Computed values

## C₇H₃F₂N (#11)
rVV10 results
mean atomic volume: 11.3 A^3/atom
observed: volume = 11.80 Å³/atom (172 K, diffraction)

## C₇H₅Br₂NO₂ (#2)
r²SCAN+D3(BJ) results
remark: doubtful
electron band mass: 5.61 m0